{"formula": "cubic BaF2", "sg": "Fm-3m", "xc": "PBE", "volume per atom [Å^3/atom]": 19.9, "experiment": "volume 19.86 Å³/atom (diffraction)"}
{"formula": "CrB-type CaSi", "sg": "Cmcm", "case": "+1.6% biaxial strain in the (001) plane", "xc": "PBEsol", "volume per atom [Å^3/atom]": 23.6, "experiment": "unstrained CaSi (Cmcm): volume 24.22 Å³/atom (diffraction)"}
{"formula": "hexagonal diamond silicon", "sg": "P6_3/mmc, No. 194", "xc": "SCC-DFTB (tight binding)", "volume per atom [Å^3/atom]": 20.4, "experiment": "Si (Fd-3m): volume 20.02 Å³/atom (298 K, diffraction)"}
{"formula": "NbRuSi", "sg": "F-43m", "xc": "rev-vdW-DF2", "volume per atom [Å^3/atom]": 17.2}
{"formula": "hexagonal niobium diboride", "xc": "MS2", "volume per atom [Å^3/atom]": 9.2}
{"formula": "hexagonal YGa2", "sg": "P6/mmm, No. 191", "case": "-0.75% (11-20) biaxial strain", "xc": "PET-OMAD-S (machine-learned potential)", "volume per atom [Å^3/atom]": 20.0, "experiment": "unstrained YGa2 (P6/mmm): volume 21.05 Å³/atom (diffraction)"}
{"formula": "Nowotny–Juza lithium zinc phosphide", "case": "pressure: 8 GPa", "xc": "PBEsol", "volume per atom [Å^3/atom]": 13.9, "experiment": "LiZnP (F-43m) at ambient pressure: volume 16.08 Å³/atom (diffraction)"}
{"formula": "CuAu-ordered Ga2SbAs", "xc": "PBE", "volume per atom [Å^3/atom]": 26.9}
{"formula": "tetragonal osmium disulfide", "sg": "P4_2/mnm, No. 136", "xc": "PW91", "volume per atom [Å^3/atom]": 17.8, "experiment": "OsS2 (Pa-3): volume 14.79 Å³/atom (diffraction)"}
{"formula": "zinc-blende GaSb", "sg": "F-43m", "xc": "r²SCAN", "volume per atom [Å^3/atom]": 28.9}
{"formula": "trigonal BaMg2Sb2", "sg": "P-3m1, No. 164", "case": "+1.6% (0001) biaxial strain", "xc": "PBE+D3", "volume per atom [Å^3/atom]": 32.9, "experiment": "unstrained BaMg2Sb2 (P-3m1): volume 31.92 Å³/atom (diffraction)"}
{"formula": "Ca3PCl3 perovskite", "xc": "LDA", "volume per atom [Å^3/atom]": 24.3, "experiment": "volume 26.22 Å³/atom (diffraction)"}